Measurements on unstrained O5Ta2 (Pmmm) find a volume of 12.73 Å³/atom (diffraction). B-O₅Ta₂ (space group #15) ([100] axis strained uniaxially by +2.25%) was studied in WC, where its volume per atom equals 12 Å³ per atom. ordered Ba₀.₇₅Ca₀.₂₅Se (space group #123) was studied in GGA-PBEsol, where its electron effective mass equals 0.41 m_e. Co₆TaTi₅ (space group #65) was studied in GGA-PBEsol, where its volume per atom equals 13 Å³ per atom. Within r²SCAN, Ba₂LaO₆Ta (space group #12) (remark: doubtful) is found to have a directional harmonic mean hole mass ⟨1/mh*⟩⁻¹ of 1.662 m_e. Within HSE, Rb₂SnTe₄Zn (space group #121) ([001] axis strained uniaxially by -1.5%) is found to have a calculated energy gap of 1.6 eV. thortveitite-type Sc2Ge2O7 (space group C2/m) (at 6 GPa) was studied in HSE, where its unit-cell parameter a equals 6.496 Å, its b-axis length equals 8.573 Å, its cell length c equals 4.867 Å, its density equals 4.353 g/cm³, its mean nearest-neighbour distance equals 1.788 Å and its distance from scandium to the closest atom in its first coordination shell equals 2.052 Å. Within optB86b-vdW, Ni₃Zn (space group #139) is found to have a magnetic moment per atom of 0.3 μ_B/atom. Cd₅SSe₅Zn (space group #156) was studied in LDA+U, where its electron effective mass equals 0.05 m_e. CuRh₈ (space group #139) was studied in GFN1-xTB (tight binding) (remark: without LO-TO splitting), where its maximum zone-center phonon frequency (no LO-TO splitting) equals 170 cm⁻¹. Experiment gives BiIn (P4/nmm) a volume of 29.88 Å³/atom (diffraction). Within HISS+SOC, BiIn (space group #187) is found to have a volume per atom of 30 Å³ per atom. Within PBEsol+DMFT, GeNi₂O₄ (space group #227) (at a pressure of 5 GPa) is found to have a calculated energy gap of 4.2 eV. Au3Sn (space group Pmmn) was studied in r²SCAN, where its density equals 15.43 g/cm³, its mean nearest-neighbour distance equals 2.907 Å, its unit-cell parameter a equals 5.106 Å, its b-axis length equals 5.925 Å, its cell length c equals 5.048 Å and its mean Sn-site bond distance (CN = 12) equals 3.002 Å. Within vdW-DF2, BiBr₂Pb₄Sb (space group #10) is found to have a heat of formation of -0.5 eV/atom. As measured, unstrained CoGaU (ZrNiAl type, P-62m) has a band gap of 0 eV (a metal, no gap). Within GGA-PBEsol, CoGaU (space group #189) (+2.4% biaxial (0001) strain at constant perpendicular cell length) is found to have a calculated energy gap of 0.0 eV. CaGe4O9 (space group C2) (+1% biaxial strain in the (010) plane) was studied in rigid-ion Morse (force field), where its strain energy equals 1.790 meV atom⁻¹ and its average in-plane stress (tensile positive) equals 2.263 GPa. Within rVV10, MnSe₄Sn (space group #10) (90-degree spiral spin configuration) is found to have a mean nearest-neighbour distance of 2.570 Å. Within SevenNet-l3i5 (machine-learned potential), P₅Ta₄ (space group #87) is found to have a bulk elastic modulus of 125 GPa. S₃Se₃VW₂ (space group #8) was studied in rev-vdW-DF2, where its volume per atom equals 19 Å³ per atom. Within DFT-LDA, KO₃Ru (space group #14) (remark: doubtful: the k-mesh, or the interpolation on it, may be too coarse) is found to have a largest local spin magnetic moment μ_spin of 0.142 μB. Within DFT-LDA, LiYBr4 (space group P2/m) (-1% uniaxial strain along [010]) is found to have a calculated energy gap of 2.9 eV. CsCuF₆ (space group #148) (ε_biax = +0.5% in the (101̄0) plane) was studied in AM05, where its calculated minimum vertical band gap equals 0.732 eV. CdCl₁₂Cs₄Sc₂ (space group #166) (+3.38% [112̄0]/[11̄00] shear strain) was studied in DD-r2SCANH, where its calculated energy gap equals 6.7 eV. Within r²SCAN, ordered Ga₁.₅Al₀.₅NAs (space group #6) (ε_biax = -1% in the (001) plane) is found to have a d_max from As to its first coordination shell of 2.449 Å and a strain perpendicular to the (001) plane of 0.563 %. C₁₆H₄Cl₄N₄ (space group #2) was studied in rVV10 (remark: doubtful), where its electron effective mass equals 4.08 m_e.